DFT results

| formula | symmetry | method | result | observed |
|---|---|---|---|---|
| MgRhIrS4 | Imma | HSE06 hybrid DFT | calculated least direct gap 1.58 eV; calculated band gap with spin-orbit coupling 1.54 eV | - |
| nickel stannate (NiSnO3) | R-3 | r2SCAN+U | net moment 0.00 μB/atom | - |
| NaIn5Te8 (110) | I-4m2 | r2SCAN+rVV10 | surface energy 0.42 J/m2 | - |
| chrysoberyl (beryllium aluminum oxide) | - | r2SCAN meta-GGA | bulk modulus 236 GPa | bulk modulus = 242 GPa (high-pressure X-ray diffraction) |
| sodium ditungstate (Na2W2O7) | Ima2 | DD-r2SCANH with spin-orbit coupling | calculated band gap 4.15 eV | - |
| ordered Hg0.5Zn0.5S | R3m | HSE06 hybrid DFT | calculated least direct gap 1.39 eV; density 6.00 g/cm³; energy above competing phases 33 meV/atom | - |
| MgAl2SiP4 | Cm | r2SCAN meta-GGA | volume 20.7 Å³/atom | - |
| LaYW2N6 | Pc | r2SCANh | volume 12.5 Å³/atom | - |
| As2TeSe2 | R-3m | HSE06+D3 | electronic permittivity 44.08; lowest optical vibration at Γ -93 cm⁻¹; highest vibration at Γ, with the longitudinal shift 248 cm⁻¹ | - |
| NiW2S6 | P-3m1 | HSE06 hybrid DFT | calculated least direct gap 1.47 eV | - |
| Ta2NbB2 | Cmmm | r2SCAN, from the Fermi surface | mean plasma frequency 4.74 eV | - |
| ordered Rb0.25K0.75HgSbTe2.5Se0.5 | Pm | r2SCAN meta-GGA | density 5.33 g/cm³; energy above competing phases 17 meV/atom; cohesive energy 2.29 eV/atom | - |